First-principles data

Formula	Space group	Case	Method	Remark	Result	observed
La2VAsO8	I-4m2	-	r²SCAN	-	average volume per atom 15 Å³ per atom	-
SiSTe	R-3m	+1.5% biaxial strain in the (0001) plane	r2SCAN+D3(BJ)	-	lowest optical phonon frequency at Γ (imaginary shown as negative) 24.30 1/cm	-
eta-Mn3N2	I4/mmm, no. 139	-	TM	-	average DOS within approximately ±0.4 eV of the Fermi level 0.452 states/eV per atom; maximum spin magnetic moment on a single atom 3.358 μB	ordered moment = 3.4 μB (for Mn, 11 K, neutron powder diffraction)
Ba3MgZn2Cu6	C2/m	-	r²SCAN	-	average nearest-neighbor distance around Mg (CN = 6) 2.606 angstrom; average nearest-neighbor distance around Zn (CN = 6) 2.526 angstrom	-
Sb2Se2Te	R-3m	-	vdW-DF3-opt1	-	average volume per atom 28 Å³ per atom	Sb2Se2Te (R3m): volume = 28.79 Å³/atom (diffraction)
Sn3Si5GeC3	Cm, no. 8	(001)-plane biaxial strain: -3%	PBEsol	-	theoretical energy band gap 0.0 eV	-
PdCo2Sn4 intermetallic	R-3m, no. 166	-	PBEsol	-	elastic constant C33 188.9 GPa; elastic constant C44 76.12 GPa; ν (Hill average) 0.316; polycrystalline P-wave velocity 4.587 km s⁻¹; shear sound speed (polycrystalline) 2.379 km s⁻¹; θD from the mean sound velocity 299.8 K	-
iron gallium silicide FeGa2Si	P6_3/mmc, no. 194	-	PBEsol	-	ΔEf -0.2 eV per atom	-
gallium aluminum nitride Ga4Al3N7	R3m, no. 160	-	PBEsol	-	lowest optical phonon frequency at Γ (imaginary shown as negative) 72.77 1/cm; mean high-frequency relative permittivity 5.339; average κL at 300 K 108.4 W/(m·K); κph(300 K) perpendicular to the c axis 133.9 W/(m·K); lattice contribution to the c-axis thermal conductivity at 300 K 57.48 W/(m·K); average κL at 300 K (isotopically pure) 120.4 W/(m·K)	-
Z-phase CrNbN	-	[001] axis strained uniaxially by -2%	r²SCAN	-	unit-cell parameter a 3.019 angstrom; unit-cell parameter c 7.211 angstrom; crystallographic density Dx 8.028 g/cm³; average nearest-neighbor distance 2.053 angstrom; d_min(Cr–first shell) 2.002 angstrom; longest center-to-vertex distance in the Cr coordination polyhedron 2.002 angstrom	unstrained CrNbN (Z-phase, P4/nmm): a = 3.037, c = 7.391 Å
nickel aluminum carbide Ni8Al3C	P422, no. 89	-	BEEF-vdW	-	ΔEf 0.0 eV per atom	-
strontium magnesium platinum germanide SrMgPtGe2	I-4m2, no. 119	-	PET-MAD-S 1.6 (machine-learned potential)	-	ΔEf -0.7 eV per atom	-
HgCs2GeSe4	I-4, no. 82	-	HSE06	-	theoretical energy band gap 1.9 eV	-
silver tantalum chloride AgTaCl6	R-3, no. 148	(0001)-plane biaxial strain: -0.75%	r²SCAN	without LO-TO splitting	highest Γ-point phonon frequency 378 1/cm	-
Sr6Ag3AlSn2 intermetallic	C2, no. 5	-	MACE-MPA-0 (machine-learned potential)	-	G_VRH 10.97 GPa; Hill Young's modulus EH 28.42 GPa; Γ-point frequency of the computational cell's topmost phonon branch 210.4 1/cm; mixing enthalpy with respect to Amm2 Sr2AgAl and Amm2 Sr2AgSn -0.773 meV per atom; ν (Hill average) 0.296; polycrystalline P-wave velocity 2.882 km s⁻¹	-
gallium aluminum phosphide Ga2AlP3	Cmc2_1, no. 36	-	PBEsol+D3	-	theoretical minimum direct band gap 1.653 eV	-
NaIrS2	R-3m	-	PET-OMAD-S (machine-learned potential)	-	elastic constant C44 27.14 GPa; ν (Hill average) 0.287; polycrystalline P-wave velocity 4.371 km s⁻¹; shear sound speed (polycrystalline) 2.388 km s⁻¹; θD from the mean sound velocity 305.6 K	-
Fe3MgSn2 intermetallic	P6/mmm, no. 191	-	r²SCAN	-	theoretical energy band gap 0.0 eV	-
Al4ScP3Se3	Pmm2, no. 25	-	SCAN+rVV10	-	theoretical minimum direct band gap 0.756 eV	-
SnMg2SiAs4	I-4, no. 82	-	LDA	-	me* 0.10 m₀	-
ordered Sn0.25Ge0.125Si0.625	P3m1, no. 156	(0001)-plane biaxial strain: +1.6%	PET-OMat-S (machine-learned potential)	-	strain energy 5.566 meV per atom; average in-plane stress (tensile positive) 2.222 GPa	-
Cd4Pt2InAl intermetallic	P-6m2, no. 187	same cell size and shape as Mg4Pt2InAl	HSE06	-	theoretical energy band gap 0.0 eV	-
NiCu2Sn2 intermetallic	P-6m2, no. 187	-	PBEsol	-	average volume per atom 16 Å³ per atom	-
SrAsH	P21/m	+0.8% biaxial strain in the (010) plane	r²SCAN	-	average volume per atom 23 Å³ per atom	-
KRbZnSnTe4	I222	-	PBEsol	doubtful	mean high-frequency relative permittivity 8.521; orientationally averaged refractive index in the long-wavelength limit 2.919	-
Zn4O3S	I-42m	at 4 GPa	LDA (VWN)	-	theoretical minimum direct band gap 0.823 eV	-
InGaO3	R3c	+0.75% biaxial strain in the (0001) plane	LDA	-	theoretical minimum direct band gap 1.641 eV	unstrained InGaO3 (β-Ga2O3 type, C2/m): band gap = 3.3 eV (approximate)
VMoS2Se2	P3m1, no. 156	at a pressure of 4 GPa	BEEF-vdW	-	average volume per atom 18 Å³ per atom	-
PtSbTe	Pmn2_1, no. 31	-	mBEEF	-	average volume per atom 24 Å³ per atom	-
ZrSn2S5Se	P3m1	+1.6% biaxial strain in the (0001) plane	rVV10	-	average volume per atom 24 Å³ per atom	-
SrCaBiSbO6	R3	-	G0W0+BSE	-	Eb (lowest direct exciton) 0.460 eV; spectral position of the lowest-energy bright exciton 3.725 eV; refractive index at 589 nm including excitonic effects 2.263	-
SiO2	C222_1, no. 20	[001] axis strained uniaxially by +4.5%	BLYP	doubtful: the cell's symmetry or starting geometry may have kept it from a lower structure	theoretical minimum direct band gap 5.672 eV	unstrained SiO2 (P42/mnm): optical gap = 8.75 eV (single crystal, 290 K, optical absorption threshold)